With rev-vdW-DF2, we obtain for Pt6Al2B (platinum aluminum boride) (Fm-3m, no. 225) (on the lattice of Rh6Al2B) a DOS within ~0.2 eV of EF of 0.428 states/eV per atom. Calculations on HfZrO4 (hafnium zirconium oxide) (P21/c, no. 14) with PBEsol yield an energy per atom referenced to the P-4m2 structure of 29.40 meV per atom. With r2SCAN0, we obtain for chalcopyrite MgSiN2 (at 5 GPa) a calculated lowest direct bandgap of 6.062 eV. In the lab, MgSiN2 (Pna21) shows a smallest direct gap of 6.35 eV (film, optical transmittance). Calculations on CaF2-type NiSi2 (+2.25% shear strain between [110] and [001]) with LDA (remark: without LO-TO splitting) yield a highest phonon wavenumber at q = 0 (without LO–TO splitting) of 344 cm⁻¹. With PBEsol, we obtain for ScInN2 (scandium indium nitride) (I41/amd, no. 141) (remark: without LO-TO splitting) a highest phonon wavenumber at q = 0 (without LO–TO splitting) of 506 cm⁻¹. Calculations on F3 Na3 O3 W1 (R3, no. 146) (+2.4% uniaxial strain along [0001]) with HSE06 yield a calculated lowest direct bandgap of 6.372 eV. With HSE06, we obtain for BaAgP (P-6m2) a calculated band gap of 0.7 eV. Calculations on orthorhombic CuGeO3 (+0.5% biaxial strain in the (001) plane) with PBEsol+SOC (remark: not the ground state) yield a calculated band gap of 0.0 eV. Experiment gives unstrained CuGeO3 (Pmma) an optical gap of 3.5 eV (roughly, at an unstated temperature, from the absorption edge).